{"compound": "hexagonal Ru5Ni intermetallic", "space_group": "P-6m2, no. 187", "method": "PBE", "average volume per atom [A^3/atom]": 13.4}
{"compound": "trigonal K2SnF6 (dipotassium hexafluorostannate)", "space_group": "P-3m1, no. 164", "method": "SevenNet-0 (machine-learned potential)", "average volume per atom [A^3/atom]": 16.5}
{"compound": "tetragonal barium manganese iron oxide Ba2MnFeO6", "space_group": "P4/mmm, no. 123", "method": "PET-OMat-S (machine-learned potential)", "C44 [GPa]": 88.61, "VRH Poisson's ratio": 0.227, "speed of sound (longitudinal, polycrystalline) [km/s]": 5.873, "transverse elastic wave velocity in the polycrystal [km/s]": 3.490, "θD from elastic constants [K]": 488.9}
{"compound": "trigonal Cu2MgSiSe4", "space_group": "P-3m1, no. 164", "method": "r2SCAN", "density of states N(E) averaged over approximately EF ± 0.2 eV [states/eV per atom]": 0.446}
{"compound": "monoclinic In4BP5", "space_group": "Cm, no. 8", "system": "under biaxial strain of -2% in the (001) plane", "method": "r2SCAN", "largest In–ligand distance in the first coordination shell [Å]": 2.557, "out-of-plane strain normal to (001) [%]": 1.550}
{"compound": "zabuyelite (dilithium carbonate)", "system": "under biaxial strain of +2.4% in the (001) plane", "method": "PBEsol", "lowest zone-center optical phonon frequency (negative if imaginary) [cm^-1]": 98.33, "direction-averaged optical dielectric constant": 2.470, "n_avg (long-wavelength limit, mean over directions)": 1.572, "measured": "unstrained Li2CO3 (monoclinic, C2/c): refractive index 1.43 (at 589 nm, lower of two listed values)"}
{"compound": "tetragonal sodium rhodium oxide Na4RhO4", "space_group": "I4/m, no. 87", "method": "MACE-MPA-0 (machine-learned potential)", "C44 [GPa]": 13.14, "VRH Poisson's ratio": 0.290, "speed of sound (longitudinal, polycrystalline) [km/s]": 4.405, "transverse elastic wave velocity in the polycrystal [km/s]": 2.397, "θD from elastic constants [K]": 332.4}
{"compound": "sidorenkite (Na3MnCPO7)", "system": "-0.8% [010] uniaxial strain", "method": "PBEsol", "lattice constant a [Å]": 5.151, "lattice parameter b [Å]": 6.684, "c-axis length [Å]": 9.007, "mass density [g/cm3]": 2.987, "average nearest-neighbour interatomic distance [Å]": 1.694, "smallest first-neighbour distance of manganese [Å]": 2.076, "measured": "Na3MnCPO7 (P21/m): a = 8.986, b = 6.736, c = 5.16 Å (300 K, powder X-ray diffraction, on the paper's own axes); unstrained Na3MnCPO7 (sidorenkite, P21/m): density 2.9 g/cm³"}